{"compound": "W3MoO12", "space_group": "P4", "system": "Nb substituting for W (site 1 of 3), 1 in 6", "method": "PET-OMAD-S (machine-learned potential)", "substitution energy E_sub [eV]": -0.11}
{"compound": "trigonal YGaAl2N4", "space_group": "No. 156", "system": "neutral interstitial O, calculated in a cell of 32 atoms", "method": "DFT (PBE)", "maximum atomic displacement in the host lattice [angstrom]": 0.465}
{"compound": "rhombohedral Bi4Te2Se", "space_group": "No. 166", "method": "DFT (PBEsol)", "lattice parameter a [angstrom]": 4.379, "cell length c [angstrom]": 40.84, "ρ_calc [g/cm³]": 8.595, "mean NN distance [angstrom]": 3.059, "minimum interatomic distance [angstrom]": 3.036}
{"compound": "antifluorite Ir2P(111) slab", "system": "slab thickness = 16.1 Å", "method": "DFT (PBEsol)", "remark": "doubtful", "N(E) within ~0.2 eV of E_F [states/eV per atom]": 0.357}
{"compound": "tetragonal Zr3GeO8", "space_group": "No. 121", "system": "neutral vacancy on the O sublattice (4-fold site), 24-atom supercell, elemental reference states", "method": "DFT (PBEsol)", "energy of formation [eV]": 4.04}
{"compound": "orthorhombic MnNiF4", "space_group": "No. 65", "system": "neutral vacancy on the F sublattice (next to 1 Mn and 2 Ni), calculated in a cell of 24 atoms", "method": "DFT (PBEsol)", "net magnetic moment of the simulation cell (spin only) [Bohr magnetons]": 13, "largest local spin magnetic moment μ_spin [Bohr magnetons]": 4.454}
{"compound": "wurtzite MgO(11-20) slab", "system": "slab thickness = 9.9 Å", "method": "r²SCAN+D4", "IP [eV]": 5.86, "experiment": "MgO (Fm-3m): ionisation energy = 6.7 eV (MIES)"}
{"compound": "rhombohedral CaZrSb2", "space_group": "No. 166", "method": "PBE+rVV10L", "remark": "doubtful: it includes the strain energy of another functional's geometry", "ΔH_f [eV/atom]": -0.81}
{"compound": "ZnMn2S4", "space_group": "Fd-3m", "method": "SevenNet-l3i5 (machine-learned potential)", "mean atomic volume [Å^3/atom]": 16.8}
{"compound": "cubic Ge7C", "space_group": "No. 215", "method": "DFT (PBE)", "mean atomic volume [Å^3/atom]": 20.6}
{"compound": "wurtzite AlP", "space_group": "No. 186", "method": "DFT (LDA)", "mean atomic volume [Å^3/atom]": 20.2}
{"compound": "rutile-type CrO2", "system": "neutral O self-interstitial, 24-atom simulation cell, O-rich chemical potentials", "method": "DFT (PBEsol)", "energy of formation [eV]": 2.81}
{"compound": "trigonal ordered Sn0.25Si0.75C(11-20) slab", "space_group": "No. 156", "system": "slab thickness = 6.4 Å", "method": "DFT (PBEsol)", "mean NN distance [angstrom]": 1.852, "film thickness (nucleus to nucleus) [angstrom]": 5.315, "minimum interatomic distance [angstrom]": 1.766}
{"compound": "orthorhombic Li2Bi2Se3S(100) slab", "space_group": "No. 44", "system": "slab thickness = 8.4 Å", "method": "DFT (LDA)", "conduction band minimum below the vacuum level [eV]": 4.37}
{"compound": "orthorhombic IrAgSi2(100) slab", "space_group": "No. 31", "system": "slab thickness = 3.6 Å", "method": "PET-OMAD-S (machine-learned potential)", "surface energy per unit area [J/m2]": 1.30}
{"compound": "rutile GeO2", "space_group": "P42/mnm", "system": "(001) surface, 5.8 Å film", "method": "PBE+D3(BJ)", "conduction band minimum below the vacuum level [eV]": 5.82}
{"compound": "orthorhombic Sr2Ba2IrRhO8", "space_group": "No. 38", "method": "hybrid DFT (HSE06)", "largest local spin magnetic moment μ_spin [Bohr magnetons]": 1.042}
{"compound": "TiNb2MoN4", "space_group": "P-6m2", "method": "DFT (r2SCAN)", "lattice parameter a [angstrom]": 2.893, "cell length c [angstrom]": 11.42}
{"compound": "rhombohedral AuGaSTe", "space_group": "No. 160", "method": "DFT (PBE)", "N(E) within ~0.2 eV of E_F [states/eV per atom]": 0.130}
{"compound": "orthorhombic ordered Sn0.5Ge0.5O2", "space_group": "No. 30", "method": "HSE06@PBE", "calculated widest DOS gap near the Fermi level E_F [eV]": 3.113, "calculated HOMO-LUMO gap [eV]": 3.113}
{"compound": "monoclinic WMoS2Se2", "space_group": "No. 6", "system": "two-dimensional (2D) nanosheet, 2-layer slab", "method": "PBE+D3(BJ)", "conduction band minimum below the vacuum level [eV]": 3.94}
{"compound": "rhombohedral In4TeSeS2", "space_group": "No. 160", "system": "substitutional Bi on the Te site, substituted fraction x = 1/4", "method": "PBE+D3(BJ)", "remark": "doubtful: the moment doesn't fit the electron count, so bands are partly filled on this k-mesh", "calculated HOMO-LUMO gap [eV]": 0.000}
{"compound": "trigonal Mg3Bi2", "method": "SCAN", "remark": "doubtful: it includes the strain energy of another functional's geometry", "ΔH_f [eV/atom]": -0.26, "experiment": "formation enthalpy = -155 kJ/mol (La2O3 type (D5_2), 298 K)"}
{"compound": "Zr2CS MAX phase", "space_group": "P63/mmc", "system": "neutral C-on-S antisite, 32-atom cell", "method": "DFT (PBEsol)", "average outward relaxation of the first-neighbor shell around the defect [angstrom]": -0.139, "maximum atomic displacement in the host lattice [angstrom]": 0.141}
{"compound": "Sb2InP3", "space_group": "P-6m2", "system": "(11-20) surface, 9.3 Å film", "method": "MACE-MPA-0 (machine-learned potential)", "surface energy per unit area [J/m2]": 0.03}
{"compound": "rhombohedral CsNbF6(11-20) slab", "space_group": "No. 148", "system": "slab thickness = 8.0 Å", "method": "DFT (PBEsol)", "mean NN distance [angstrom]": 2.039, "film thickness (nucleus to nucleus) [angstrom]": 6.879, "minimum interatomic distance [angstrom]": 1.884}
{"compound": "hexagonal BaSrH3NSe6", "space_group": "No. 190", "method": "DFT (PBE)", "ΔH_f [eV/atom]": -0.46}
{"compound": "orthorhombic MnFe3B2", "space_group": "No. 42", "method": "PET-OMat-S (machine-learned potential)", "ΔH_f [eV/atom]": -0.31}
{"compound": "tetragonal TiNbN2", "space_group": "No. 141", "method": "DFT (PBEsol)", "mean atomic volume [Å^3/atom]": 9.9}
{"compound": "orthorhombic MnCo3(110) slab", "space_group": "No. 47", "system": "slab thickness = 8.1 Å", "method": "vdW-DF", "N(E) within ~0.2 eV of E_F [states/eV per atom]": 1.382, "spin polarization P close to the Fermi level [%]": -27.35, "largest local spin magnetic moment μ_spin [Bohr magnetons]": 3.775}
{"compound": "ScMo2Ga4", "space_group": "I4/mmm", "system": "(101) surface, 12.3 Å film", "method": "DFT (PBEsol)", "mean NN distance [angstrom]": 2.599, "film thickness (nucleus to nucleus) [angstrom]": 10.88, "minimum interatomic distance [angstrom]": 2.450}
{"compound": "Ru(0001) slab", "system": "slab thickness = 17.0 Å", "method": "DFT (PBEsol)", "work function φ [eV]": 5.13, "experiment": "work function = 5.4 eV ((0001) face)"}